DFT results

## KRuF2Cl2 (P4/mmm)
DFT (LDA) results
net moment: 0.16 μB/atom

## K2RuF6 (P-3m1)
DFT (LDA) results
net moment: 0.22 μB/atom

## MnFe2PdNi2 (Pmmm)
DFT-PBEsol results
remark: not the ground state
net moment: 1.52 μB/atom

## MnCoSn2 (P6/mmm), UUD spin structure
PBEsol+SOC results
net moment: 0.17 μB/atom

## TlCdCrCl6 (P312)
rMS-RPBEl results
net moment: 0.33 μB/atom

## CrSe (P63/mmc)
hybrid DFT (HSE06) results
net moment: 2.00 μB/atom

## CsK2MnS4 (I-42m)
DFT (r2SCAN) results
net moment: 0.25 μB/atom

## CoNi2Pd2 (I4/mmm)
DFT (r2SCAN) results
net moment: 0.79 μB/atom

## RuFe3Cd4 (P4/mmm)
DFT (LDA) results
net moment: 0.97 μB/atom

## V4Nb2MoWS16 (Amm2)
hybrid DFT (HSE06) results
net moment: 0.17 μB/atom

## Ta2MnOs (P4/mmm)
DFT-PBEsol results
net moment: 0.06 μB/atom

## MnCo4Ga3 (Pmmm), under biaxial strain of +0.8% in the (100) plane
DFT-PBEsol results
net moment: 0.56 μB/atom

## NdIrSb (I41md)
hybrid DFT (HSE06) results
net moment: 1.06 μB/atom

## Co4N (Pm-3m), -1% uniaxial strain along [001]
MS-PBEl results
net moment: 1.26 μB/atom

## HfFePb2O6 (Fm-3m)
TM results
net moment: 0.20 μB/atom

## MnBiO3 (Pm-3m)
SCAN results
net moment: 0.76 μB/atom
expt.: MnBiO3 (phase not stated): saturation moment per atom 0.72 μB (bulk, low temperature, per perovskite unit cell)

## layered lithium chromium oxide (R-3m), FM
DFT (r2SCAN) results
net moment: 0.75 μB/atom

## Mn5Fe2Pt3 (P4/mmm), in the Mn5Fe2Ni3 lattice
DFT-PBEsol results
net moment: 1.68 μB/atom

## RuNi5Cu2 (P-6m2), under an applied pressure of 2.5 GPa
DFT (r2SCAN) results
net moment: 0.56 μB/atom

## MnGeO3 (manganese metagermanate) (C2/c), FM
DFT (r2SCAN) results
net moment: 1.00 μB/atom

## Heusler FeCo2Ge (Fm-3m)
DFT-PBEsol results
net moment: 1.36 μB/atom
expt.: saturation moment per atom 1.42 μB (polycrystal, saturation magnetisation at 5 K)

## TlNiAlF6 (P312), under biaxial strain of +3.6% in the (0001) plane
DFT-PBEsol results
net moment: 0.22 μB/atom

## MnCo (Pm-3m), uniaxially strained by +4.5% along [001], zero transverse strain
DFT-PBEsol results
net moment: 2.02 μB/atom

## TaRhCoZn (F-43m)
hybrid DFT (HSE06) results
net moment: 0.25 μB/atom